First-principles data

| Formula | Space group | Case | Method | Result | experimental value |
|---|---|---|---|---|---|
| fluorite TiO2 | Fm-3m | at 6 GPa | MACE-MPA-0+D3(BJ) (machine-learned potential) | volume 9 Å³/atom | TiO2 (P42/mnm) at ambient pressure: volume 10.41 Å³/atom (diffraction) |
| vanadium molybdenum nitride VMoN₂ | #156 | - | SevenNet-l3i5 (machine-learned potential) | elastic constant C44 104.0 GPa; Poisson's ratio (Hill average) 0.320; longitudinal speed of sound in a polycrystal 7.874 km/s; transverse speed of sound in a polycrystal 4.050 km/s; elastic Debye temperature 636.0 K | - |
| Ti3VO8 | Cm | - | PBE+U | magnetic moment 0.1 μB/atom | - |
| magnesium cadmium zinc telluride MgCdZn₂Te₄ | #156 | - | SevenNet-l3i5 (machine-learned potential) | bulk modulus 38 GPa | - |
| alpha-magnesium antimonide | - | - | GGA-PBEsol | volume 26 Å³/atom | volume 26.18 Å³/atom (diffraction) |
| silicon carbide | #8 | - | PBE+D3 | density of states within about 0.2 eV of the Fermi level 0.190 states/eV per atom | - |
| Ni-Pd compound Ni₂Pd | #164 | - | SevenNet-l3i5 (machine-learned potential) | bulk modulus 174 GPa | - |
| wurtzite SiGe | P63mc | -1.2% uniaxial strain along [0001] | HSE03 | theoretical band gap 0.7 eV | Si0.5Ge0.5 (alloy, amorphous): optical gap 1.43 eV (film, hydrogenated a-Si,Ge:H, about 50 at.% Ge, magnetron sputtered, Tauc plot) |
| GeHf₂N₄ | #6 | - | GGA-PBE | volume 15 Å³/atom | - |
| copper strontium hydride CuSrH₃ | #221 | - | GGA-PBEsol | density 5.010 g/cm³; mean distance to the nearest neighbour 2.009 Å; lattice constant a 3.711 Å; mean distance from the Sr site to its 12 nearest neighbours 2.624 Å | - |
| Fe3Co2Ni7 | Pmmm | -1% biaxial strain in the (001) plane | GGA-PBE | lattice constant a 3.476 Å; lattice constant b 3.558 Å; lattice constant c 10.65 Å; density 8.779 g/cm³; mean distance to the nearest neighbour 2.477 Å; shortest distance from Fe to its first shell of neighbours 2.464 Å | - |
| Mo2SeTe3 | Pm | +2% biaxial strain in the (001) plane, other dimensions held | rev-vdW-DF2 | density of states within about 0.4 eV of the Fermi level 0.393 states/eV per atom; energy relative to the unstrained cell 10.14 meV/atom; mean in-plane stress, positive in tension 3.253 GPa | - |